Computed values

formula	symmetry	case	theory	remark	calculated lowest direct bandgap [eV]	measured
TiSiC2	R3m	(11-20) slab, 4.8-Å-thick slab	GGA-PBE	doubtful: the gap is so narrow that the bands may be crossed or inverted	0.186	-
orthorhombic Ag2SO4	Fddd	-	HSE06@PBE	-	3.221	-
chalcopyrite lithium indium ditelluride	I-42d	(110) slab, 13.8-Å-thick slab	HSE06@PBE	-	2.313	bulk LiInTe2 (chalcopyrite, I-42d): band gap = 1.46 eV
AgTaO3 (silver tantalate)	R-3c	(11-20) slab, 11.0-Å-thick slab	optB86b-vdW	-	2.015	-
rock salt caesium fluoride	Fm-3m	(110) slab, 17.1-Å-thick slab	r²SCAN	doubtful	5.170	-
PtS2 (platinum(IV) sulfide)	P-3m1	2D form, 3-layer	HSE03	-	1.597	-
4H-zinc(II) sulfide	-	(11-20) slab, 9.5-Å-thick slab	GGA-PBE	-	3.014	bulk ZnS (4H, P63mc): band gap = 3.85 eV
zinc blende SiGe	-	(110) slab, H-capped slab of thickness 7.8 Å	PBE0@PBE	-	2.494	-
bismuth yttrium oxide (BiYO3)	P3m1	(11-20) slab, 7.5-Å-thick slab	HSE06@PBE	-	3.907	BiYO3 (defective fluorite-type cubic, Fm-3m): smallest direct gap = 3.6 eV (film, spectroscopic ellipsometry and optical transmission)
Ruddlesden–Popper KLaTiO4	-	(100) slab, 7.6-Å-thick slab	HSE06	-	4.427	bulk KLaTiO4 (P4/nmm): band gap = 4.09 eV (powder)
InGaP2	P3m1	(11-20) surface, 6.0 Å film	GGA-PBEsol	-	1.354	bulk Ga0.5In0.5P (alloy, F-43m): band gap = 1.9 eV (298 K, direct, random alloy (disordered Ga/In))
tetragonal germanium(IV) sulfide	I-42d	(110) slab, 7.9-Å-thick slab	HSE06@PBE	-	3.047	-